DFT results

r²SCAN predicts that Ca16Pt7 (Fm-3m, No. 225) has a ρ of 4.91 g/cm3, an energy relative to the most stable decomposition products of 66 meV atom⁻¹, a crystal binding energy relative to isolated atoms of 3.89 eV atom⁻¹ and a DOS at EF of 0.46 per eV per atom.
r²SCAN gives Ba3B12Se2 (I4/mmm) an E_form of -0.7 eV atom⁻¹.
r2SCAN+rVV10 predicts that Cs2Li6HfTe6 (R-3, No. 148) has a K0 of 16 GPa.
r²SCAN predicts that the (0001) surface of Pb2Sc5Hf2N6 (P63/mmc) has a work function Φ of 4.6 eV.
r²SCAN gives Ba4Mo3S7 (Fm-3m, No. 225) a shear modulus of 21 GPa and a Young's modulus E of 55 GPa.
r²SCAN predicts that rhombohedral lanthanum cobalt oxide has a volume per atom of 11 A^3/atom. As measured, LaCoO3 (Pm-3m) has a volume of 11.15 Å³/atom (diffraction).
r²SCAN gives NaFe4Pt2 (P42/mnm, No. 136) a net magnetic moment μ of 1.8 Bohr magnetons per atom.
PBEsol gives the (102) surface of SrCu2Si2 (I4/mmm) a work function Φ of 3.3 eV.
HSE06 gives Tl2WO6 (Pbcn) a volume per atom of 13 A^3/atom.
r²SCAN predicts that SrCaMgTeO6 (Pc, No. 7) has an E_form of -2.5 eV atom⁻¹.
r²SCAN gives the (10-12) surface plane of aluminum oxide (P63/mmc, No. 194) (remark: may be polar) a γ_surf of 4.5 J/m^2. Experimentally, Al2O3 (phase not stated) has a mean surface energy of 0.905 J/m² (face).
r²SCAN predicts that half-Heusler ZrIrSb has a ρ of 10.61 g/cm3 and a crystal binding energy relative to isolated atoms of 6.23 eV atom⁻¹.